We ran DFT (r2SCAN) on the (10-11) facet of Pt3Ba (space group R-3m, no. 166) and found that its surface formation energy is 1.15 J m⁻². When Ca4SrO5 (space group R-3m, no. 166) is calculated with an optimally tuned hybrid (PBE-based), the optimally tuned αSR is 27.7 % and the spread of the Wannier function used for tuning is 1.27 Å². When ZnSe doped to 10^16 cm⁻³ with lithium, grown at 780 °C in 10^−1 bar of hydrogen with the anion chemical potential a fraction 1 of the way from the anion-poor to the anion-rich limit, and subsequently annealed at 500 °C is calculated with our DFT code (r2SCAN), the base-10 logarithm of the hole concentration per cm³ is 17.38, the log10 dopant solubility [cm^-3] is 20.11 and the supersaturation (μ − μ_sat) is -1.29 eV. When KVO4H2 (space group Fdd2, no. 43) (compare: mixture) is calculated with DFT (LDA), the V_LDA is 12.20 A^3/atom and the LDA-calculated formation enthalpy ΔHf at 0 K is -2.086 eV/atom. We ran DFT (LDA) on GaZn2Se3Cl (space group P1, no. 1) and found that its theoretical energy band gap is 1.50 eV. When the (01-12) surface of CaUO4 (space group R-3m) is calculated with DFT (r2SCAN), the surface formation energy is 0.73 J m⁻². When Pd2NpSi2 (space group I4/mmm, no. 139) is calculated with DFT (r2SCAN), the theoretical energy band gap is 0.00 eV. When CuDyBaTe3 (space group Cmcm, no. 63) is calculated with r2SCAN+rVV10 (remark: 4f moments left out), the total magnetic moment per atom is 0.00 Bohr magnetons per atom. When the (102) surface of ThRhC2 (space group Amm2) is calculated with DFT (r2SCAN), the surface formation energy is 1.48 J m⁻². We ran PET-MAD on the (120) facet of Ni2TiHfP2 (space group Pmn21, no. 31) and found that its NH3 dissociation TS energy from a machine-learning potential on structures it optimized is -0.43 eV, its ΔE_ads of undissociated NH3 (relaxed and computed with an ML potential) is -1.47 eV and its co-adsorption energy of neighbouring NH3 fragments from a machine-learning interatomic potential at its own optimised geometries is -1.88 eV. We ran VASP (PBEsol with hybrid band edges) on GeO2 doped to 10^15 cm⁻³ with aluminum, grown at 950 °C in 10^0 bar of hydrogen with the anion chemical potential a fraction 1 of the way from the anion-poor to the anion-rich limit, and subsequently annealed at 950 °C (remark: hydrogen from H2 or its compound with the anion, whichever gives it the lower chemical potential) and found that its Fermi level at 300 K is 0.485 eV, its log10 dopant solubility [cm^-3] is 18.69 and its supersaturation (μ − μ_sat) is -1.76 eV. We ran DFT (r2SCAN) on UAsSe (space group P4/nmm, no. 129) (remark: the magnetic order is undecided) and found that its total magnetic moment per atom is 0.89 Bohr magnetons per atom. When it is measured, the saturation moment per atom is 0.43 μB (4.2 K, spontaneous moment from easy-axis magnetisation). We ran our DFT code (PBEsol) on HfO2: polar orthorhombic HfO2 with 1 La and 1 Zr added, and 2 Hf and 1 O removed, in charge state −2, structure 18ab95 and found that its energy relative to the starting structure is -0.46 eV. We ran DFT (r2SCAN) on the (311) facet of Pt5Si2 (space group C2/c, no. 15) and found that its work function Φ is 5.33 eV. We ran DFT (r2SCAN) on Ac2Ce2O7 (space group Fd-3m, no. 227) and found that its total magnetic moment per atom is 0.00 Bohr magnetons per atom. We ran our DFT code (PBEsol) on MgO: MgO with 1 C, 1 O and 3 H added, and 1 Mg removed, in charge state +1, structure 2b8789 and found that its energy relative to the starting structure is -0.14 eV. We ran HSE (25% exact exchange in Si, 33% in Ge) defect energies with mass action on In-doped Si (10^17.15 cm⁻³) grown at 1050 °C and found that its base-10 logarithm of the hole concentration per cm³ is 16.80. When CeBaN2 (space group P63/mmc, no. 194) is calculated with hybrid DFT (HSE06), the theoretical Eg^dir is 1.70 eV. We ran r2SCAN+rVV10 on HfCs2I6 (space group P-3m1, no. 164) and found that its formation enthalpy is -1.44 eV/atom. We ran r2SCAN+rVV10 on the (010) facet of CdLa2Se4 (space group P2/c, no. 13) and found that its surface formation energy is 0.22 J m⁻². We ran DFT (r2SCAN) on LaCuI4 (space group I41/a) and found that its cell volume per atom is 35.6 A^3/atom. We ran r2SCAN+rVV10 on RbSbO2 (space group C2/c) and found that its cell volume per atom is 20.2 A^3/atom. When Si: silicon with 1 Ge and 1 P added, and 3 Si removed, in charge state −2, structure 29c8d9 is calculated with our DFT code (PBEsol), the energy relative to the starting structure is -0.72 eV. When InLi3Rb2S4 (space group Ibam, no. 72) is calculated with DFT (r2SCAN), the density is 3.07 g/cc, the energy relative to competing phases is -27 meV atom⁻¹ and the cohesive energy Ec is 3.43 eV/atom. When X1-Tm2SiO5 is calculated with DFT (r2SCAN), the formation enthalpy is -3.71 eV/atom. When Ni4ThLa (space group Cmmm, no. 65) is calculated with DFT (r2SCAN), the density is 9.35 g/cc, the energy relative to competing phases is 25 meV atom⁻¹, the cohesive energy Ec is 5.07 eV/atom and the density of states at the Fermi level is 0.45 per eV per atom. We ran r2SCAN+rVV10 on rock salt CaTe and found that its density is 4.35 g/cc, its energy relative to competing phases is -998 meV atom⁻¹ and its cohesive energy Ec is 4.29 eV/atom. In the lab, it shows a density of 4.33 g/cm³ (B1) and a cohesive energy of 662 kJ/mol (heats of formation). When the (101) facet of RuZrSi (space group Pnma, no. 62) is calculated with PET-MAD, on structures that it relaxed and DFT didn't (remark: on (101), nearest to Si), the co-adsorption energy of neighbouring N2 fragments from a machine-learning interatomic potential at its own optimised geometries is -0.69 eV. We ran r2SCAN+rVV10 on OsSi4P4 (space group P1, no. 1) and found that its formation enthalpy is -0.38 eV/atom. When RhCsP (space group P4/nmm, no. 129) is calculated with vdW-DF3-opt2, the total magnetic moment per atom is 0.00 Bohr magnetons per atom. When the Ag Σ11(113) GB with Sn solute is calculated with VASP (PBEsol), the specific grain-boundary energy is 0.247 J m⁻², the ideal work of separation is 1.86 J m⁻², the segregation energy of the least strongly bound solute atom is -0.012 eV and the grain boundary excess length is 0.625 Å. We ran HSE (33% exact exchange) defect energies in mass action on GaP-based alloy (AlP fraction: 10%, dopant: Be, doping level: 10^19/cm³, growth temp.: 1000 °C, anion share: 0.4) and found that its base-10 logarithm of the hole concentration per cm³ is 18.96 and its log10 of the compensating charge density in cm⁻³ is 17.55.